PBEsol+D3(BJ) gives body-centered cubic SF6 (pressure: 2 GPa) a V/N of 11.6 Å3/atom. When SF6 (C2/m) at ambient pressure is measured, the volume is 12.64 Å³/atom (diffraction).
SevenNet-l3i5 (machine-learned potential) gives SrGeSO6 (P312) a V/N of 12.2 Å3/atom.
hybrid DFT (HSE06) predicts that Sr2AlBiO6 (I4/m, #87) has a V/N of 12.4 Å3/atom.
DFT (r2SCAN) gives D022 VAl3 (I4/mmm) (+1.6% uniaxial strain along [100]) a V/N of 14.6 Å3/atom.
r2SCAN+D3(BJ) gives Ba3MoO6 (C2/m, #12) (-1% biaxial strain parallel to (010)) a V/N of 16.5 Å3/atom.
hybrid DFT (HSE06) predicts that HfNb5 (Cmmm) (at 7.5 GPa) has a V/N of 17.8 Å3/atom.
WC predicts that alpha-NaBH4 (F-43m, #216) has a V/N of 8.9 Å3/atom.
PET-MAD-S 1.6+D3(BJ) (machine-learned potential) predicts that BeGaAlTe4 (I-4) (+0.8% biaxial strain in the (001) plane) has a V/N of 28.6 Å3/atom.